{"formula": "GeC2O6", "sg": "C2", "xc": "PBE", "computed minimum direct energy gap [eV]": 4.514}
{"formula": "B1 aluminium nitride", "case": "+2.4% shear, axes [001] and [110]", "xc": "HSE06@PBE", "computed minimum direct energy gap [eV]": 6.933, "observed": "AlN (F-43m): smallest direct gap 5.93 eV (film, spectroscopic ellipsometry)"}
{"formula": "Al₂Se₃ (dialuminum triselenide)", "sg": "P6₁, hexagonal", "xc": "vdW-DF-cx", "computed minimum direct energy gap [eV]": 2.671, "observed": "Al2Se3 (defect wurtzite, P63mc): band gap 3.1 eV (300 K)"}
{"formula": "CdTe (cadmium(II) telluride)", "xc": "PBE0", "computed minimum direct energy gap [eV]": 1.968, "observed": "band gap 1.44 eV (298 K)"}
{"formula": "w-BN", "sg": "P63mc", "case": "+3% uniaxial strain along [0001], other dimensions held", "xc": "GW (G0W0 from PBE)", "computed minimum direct energy gap [eV]": 9.458, "observed": "BN (hexagonal (layered), P63/mmc): smallest direct gap 6.42 eV (film, 300 K, photocurrent excitation spectroscopy)"}
{"formula": "LiTlF₄", "sg": "R-3m, rhombohedral", "xc": "PBE0@PBE", "computed minimum direct energy gap [eV]": 5.578}
{"formula": "PbZrO₂Se", "sg": "P4/mmm, tetragonal", "case": "external pressure of 7.5 GPa", "xc": "HSE06@PBE", "computed minimum direct energy gap [eV]": 1.302}
{"formula": "Sr₃MgPtO₆", "sg": "R-3c, rhombohedral", "case": "under uniaxial strain of +1.6% in the [1-100] direction, other dimensions fixed", "xc": "LDA", "computed minimum direct energy gap [eV]": 2.727}